First-principles data

| Compound | Symmetry | Case | Theory | Remark | Result | observed |
|---|---|---|---|---|---|---|
| Sr2Zn3Ge (strontium zinc germanide) | R-3m, no. 166 | - | SevenNet-l3i5 (machine-learned potential) | doubtful: it relaxed to a cell whose proportions differ from the given one's by over 8% | bulk modulus B 36 GPa | - |
| CInOSc | R-3m, no. 166 | - | sX-LDA | - | computed smallest valence-to-conduction band gap at the same k-point 0.229 eV | - |
| PbO (plumbous oxide) | Imm2, no. 44 | +0.8% (001) biaxial strain | PBEsol | - | computed smallest valence-to-conduction band gap at the same k-point 1.314 eV | unstrained PbO (P4/nmm): smallest direct gap = 2.84 eV (300 K, optical absorption) |
| CdNbNi2 | P4/mmm | - | r²SCAN+rVV10 | doubtful | average electron speed at the Fermi level 3.849 10⁵ m/s | - |
| CaEr2S3 (calcium erbium sulfide) | P-3m1, no. 164 | - | PET-OMat-S (machine-learned potential) | - | softest optical mode frequency at q = 0 (negative if unstable) 90.87 cm⁻¹ | - |
| ZrTiN (zirconium titanium nitride) | Cmmm, no. 65 | - | WC | doubtful: it includes the strain energy of another functional's geometry | alloy formation enthalpy from the Pnnm parent compounds Zr2N and Ti2N 28.70 meV/atom | - |
| Ru-Co-Ni compound Ru4CoNi5 | P2/m, no. 10 | - | PBEsol | - | atomic volume 11.8 Å³ per atom | - |
| HfTi2Te6 (hafnium titanium telluride) | P-31m, no. 162 | - | r²SCAN+D3(BJ) | - | atomic volume 28.3 Å³ per atom | - |
| AuAsSe4 | P-1 | - | HSE06+D3(BJ) | - | E_form 0.08 eV atom⁻¹ | - |
| LiH | R3m | -1.5% biaxial strain in the (0001) plane | r2SCAN | - | perpendicular strain ε⊥ along the (0001) normal -0.291 % | - |
| 2H-tungsten(IV) sulfide | - | - | PBEsol on HSE06 bands+SOC | - | isotropic average of the electron mobility at room temperature 213.6 cm² V⁻¹ s⁻¹; in-plane (basal) electron mobility at room temperature 214.0 cm² V⁻¹ s⁻¹; electron mobility (∥ c, 300 K) 212.9 cm² V⁻¹ s⁻¹; electron mobility along the stress direction at room temperature 214.0 cm² V⁻¹ s⁻¹; average electron mobility perpendicular to the stress at room temperature 213.4 cm² V⁻¹ s⁻¹; one-third of the trace of the hole mobility tensor at room temperature 865.7 cm² V⁻¹ s⁻¹ | - |
| AsBe2Na2P | C2/m, no. 12 | - | r2SCAN | - | E_form -0.56 eV atom⁻¹ | - |